Simulation summary

Task: estimate the HISS result for AgBa2SbO6 [I4/m] (remark: doubtful: the k-points may have missed a band edge, or a crossing of bands).
Answer: computed Eg 2.81 eV

Q: What does r2SCAN give for CeOsSi3 [I4mm]?
A: The cell volume per atom is 17.6 Å³/atom.

Q: What does HSE12s give for cubic titanium trialuminide (uniaxially strained by +0.5% along [110])?
A: The cell volume per atom is 15.5 Å³/atom.

Task: estimate the r2SCAN+D3(BJ) result for BiGa2SbSe4Te2 [Cm].
Answer: Ga-site bond length averaged over the 6 nearest neighbours 2.749 Å

Task: estimate the PBEsol result for MgCd4S5 [I-4m2].
Answer: hole effective mass mh* harmonically averaged over directions 0.381 m_0, G_VRH 17.67 GPa, Young's modulus (Voigt–Reuss–Hill average) 48.30 GPa, C11 90.60 GPa and C12 38.00 GPa

Task: estimate the TM result for magnesium metavanadate (MgV2O6) [C2/m] (at 16 GPa).
Answer: cell volume per atom 9.8 Å³/atom
Experimentally, MgV2O6 (C2/m) at ambient pressure has a volume of 11.28 Å³/atom (diffraction).

Task: estimate the PET-MAD-S 1.6 (machine-learned potential) result for CuLiAuPSe4 [I-4] (uniaxially strained by +1.5% along [001]).
Answer: cell volume per atom 22.3 Å³/atom

Q: What does PBEsol give for SrPAs [Cmcm] (remark: doubtful)?
A: The average DOS within approximately ±0.2 eV of the Fermi level is 0.294 states/eV per atom.